Task: estimate the WC result for intermetallic Mn₄CoPd₂Ni in I4/mmm.
Answer: computed Eg 0.0 eV

Task: estimate the HSE06 result for NbMoCr₃C₂ (niobium molybdenum chromium carbide) in Cm.
Answer: computed Eg 0.0 eV

Q: What does HSE12s give for YMoO3 in Pnma (remark: not the ground state)?
A: The computed Eg is 2.2 eV.

Q: What does r2SCAN give for ordered Rb₀.₅K₂.₅P(112̄0) surface in P3m1 (t_film = 11.3 Å)?
A: The computed Eg is 0.2 eV.

Task: estimate the HSE06 result for MgSc2Fe in P4/mmm.
Answer: computed Eg 0.0 eV

Task: estimate the HSE12 result for a nanosheet of InNbO₃ (indium niobium oxide) in R3̄ (4-layer-thick film).
Answer: computed Eg 1.4 eV

Q: What does r2SCAN give for HfTaSi in P4/mbm?
A: The computed Eg is 0.0 eV.

Task: estimate the TASK result for ordered Cd₀.₂Hg₀.₈S₀.₂Te₀.₈ in Imm2 (remark: doubtful: so small a gap may close between the k-points).
Answer: computed Eg 0.0 eV

Q: What does HSE06 give for the (110) surface of MgY2Ag in P4/mmm (10.4 Å film)?
A: The computed Eg is 0.0 eV.

Q: What does HSE06 give for intermetallic TiAu₂Zn₂(001) surface in Cmcm (t_film = 8.6 Å)?
A: The computed Eg is 0.0 eV.

Task: estimate the HSE06 result for AlB2-type uranium diboride(112̄0) surface (t_film = 10.7 Å).
Answer: computed Eg 0.0 eV
In experiments on bulk UB2 (P6/mmm), the band gap is 0 eV (a metal, no gap).

Q: What does r2SCAN give for Heusler MgPd₂Sb(110) surface (t_film = 4.6 Å)?
A: The computed Eg is 0.0 eV.

Q: What does HISS give for a slab cut parallel to the (100) plane of intermetallic Ti₇Nb₃ (thickness: approx. 13 Å, indexing: ordered cell, substitution: Ta for outermost Ti)?
A: The computed Eg is 0.0 eV.

Q: What does HSE06 give for a (100) slab of strontium dioxide (SrO₂) in Immm (t_film = 18.9 Å)?
A: The computed Eg is 3.4 eV.

Q: What does r²SCAN+rVV10 give for the (100) surface of InGa3N4 in I-42m (11.6 Å film)?
A: The computed Eg is 0.6 eV.
When InGa3N4 (alloy, P63mc) is measured, the band gap is 2.55 eV (film, 105 nm, 295 K, optical transmission).

Task: estimate the AM05 result for intermetallic Ba₄Sr₄Ca₅(100) surface in I4/m (t_film = 14.8 Å).
Answer: computed Eg 0.0 eV